Calculated properties

Q: What does DFT (PBEsol) give for the (010) surface of In2AlP3 (Cc) (7.0 Å film)?
A: The ionization potential is 5.4 eV.

Task: estimate the DFT (LDA) result for an atomically thin sheet of orthorhombic Sb$_2$Se$_3$ (diantimony triselenide) (Pnma) (2L).
Answer: ionization potential 5.2 eV
In experiments on Sb2Se3 (orthorhombic, Pbnm setting, Pnma), the ionisation energy is 5.13 eV ((100) face, XPS valence band edge and secondary electron cut-off).

Task: estimate the rSCAN result for a neutral vacant O site ($\mathrm{Va_{O}}$) (3-fold site) in a sheet of ordered Mg$_{0.5}$Zn$_{0.5}$H$_2$O$_2$ (supercell size: 20 atoms) (remark: doubtful).
Answer: ionization potential 4.0 eV

Task: estimate the rev-vdW-DF2 result for an atomically thin sheet of 3R-tungsten(IV) sulfide (R3m) (1-layer slab).
Answer: ionization potential 5.9 eV
When WS2 (R3m) is measured, the ionisation energy is 5.74 eV (film, 1 layer).

Q: What does DFT (LDA) give for the (110) surface of zinc-blende GaSb (F-43m) (8.6 Å film)?
A: The ionization potential is 4.7 eV.
In the lab, the (110) surface of GaSb (F-43m) shows an ionisation energy of 4.79 eV (single crystal, (110) face, 1x1 surface).

Task: estimate the PBEsol+D3(BJ) result for the (10-10) surface of 4H-SiC (P63mc) (5.4 Å film, hydrogen-capped).
Answer: ionization potential 5.0 eV

Task: estimate the DFT (r2SCAN) result for hexagonal LaH$_2$F(11$\bar{2}$0) surface (P6/mmm) (film thickness 4.1 Å).
Answer: ionization potential 5.1 eV

Q: What does DFT (PBEsol) give for orthorhombic titanium tin oxide TiSnO$_4$(100) surface (Pmn2$_1$) (film thickness 7.7 Å)?
A: The ionization potential is 6.2 eV.

Q: What does DFT (PBE) give for trigonal magnesium cadmium zinc oxide MgCdZnO$_3$(11$\bar{2}$0) surface (P3m1) (film thickness 8.4 Å)?
A: The ionization potential is 5.6 eV.

Task: estimate the HSE06@PBE result for monoclinic ordered GaP$_{0.5}$As$_{0.25}$Sb$_{0.25}$(010) surface (Cm) (film thickness 4.0 Å).
Answer: ionization potential 5.6 eV

Q: What does PBE0@PBE give for α-cristobalite germanium(IV) oxide(001) surface (P4$_1$2$_1$2) (film thickness 9.0 Å)?
A: The ionization potential is 9.9 eV.

Task: estimate the HSE06@PBE result for rhombohedral germanium(II) telluride(11$\bar{2}$0) surface (film thickness 4.2 Å).
Answer: ionization potential 4.8 eV